rhombohedral ordered W0.8Mo0.2 [R-3m] by r²SCAN → volume 15.8 Å³ per atom
monoclinic barium diselenide (BaSe2) [C2/c] by SevenNet-0 (machine-learned potential) (remark: doubtful) → volume 34.7 Å³ per atom; vs measured: volume = 33.10 Å³/atom (diffraction)
orthorhombic Sc1 Si4 V1 [F222] by GGA-PBEsol → volume 14.1 Å³ per atom
hexagonal Ag1 Sc1 Sn1 [P-62m] by GGA-PBE → volume 21.9 Å³ per atom; vs measured: volume = 20.94 Å³/atom (293 K, diffraction)
inverse perovskite Sr3SnO by GGA-PBE → volume 27.8 Å³ per atom
tetragonal Ag1 Cl2 Na1 [P4/mmm] by GGA-PBEsol → volume 20.9 Å³ per atom
hexagonal H1 Sn1 V1 [P-6m2] by GGA-PBEsol → volume 12.3 Å³ per atom
SnF2 [P41212] by GGA-PBE → volume 19.6 Å³ per atom; vs measured: SnF2 (P212121): volume = 18.11 Å³/atom (diffraction)
chalcopyrite copper aluminium ditelluride by PET-OMAD-S (machine-learned potential) → volume 27.0 Å³ per atom
monoclinic Cd3 S1 Se3 Zn1 [Cm] by GGA-PBEsol → volume 25.6 Å³ per atom
monoclinic As1 Ga2 In2 P1 Sb2 [Pm] by GGA-PBE → volume 29.0 Å³ per atom
tetragonal Ca1 Cd1 F4 [P4/mmm] by GGA-PBE → volume 13.9 Å³ per atom
MgCdO2 [P4/mmm] by SevenNet-l3i5 (machine-learned potential) → volume 12.0 Å³ per atom
monoclinic Al2 Ga2 In1 N5 [Cm] by SevenNet-0 (machine-learned potential) → volume 9.7 Å³ per atom
tetragonal Hf1 Mg2 O6 Ti1 [P4/mmm] by RPBE → volume 12.7 Å³ per atom
PtPdS4 [P2/m] by PBE+D3(BJ) → volume 16.8 Å³ per atom
monoclinic Al1 Hg1 In1 Te4 [C2] by MACE-MPA-0+D3(BJ) (machine-learned potential) → volume 33.3 Å³ per atom
rhombohedral Sb1 Sc1 Se2 Te1 [R3m] by DFT-LDA → volume 25.7 Å³ per atom
tetragonal Al4 Cu1 Ir1 [I422] by MACE-MPA-0 (machine-learned potential) → volume 15.3 Å³ per atom
delafossite AgInO2 [R-3m] by GGA-PBE → volume 15.4 Å³ per atom; vs measured: volume = 14.63 Å³/atom (diffraction)
rhombohedral Cd8 S3 Se4 Te1 [R3m] by GGA-PBEsol → volume 27.6 Å³ per atom
As2Se3 [C2/m] by PBE+D3(BJ) → volume 22.9 Å³ per atom; vs measured: volume = 23.13 Å³/atom (diffraction)
A-type lutetium sesquioxide [P-3m1] by MACE-MPA-0 (machine-learned potential) → volume 12.7 Å³ per atom; vs measured: Lu2O3 (I213): volume = 13.94 Å³/atom (diffraction)
rock-salt titanium(IV) carbide [Fm-3m] by MACE-MPA-0 (machine-learned potential) → volume 10.2 Å³ per atom; vs measured: volume = 10.13 Å³/atom (diffraction)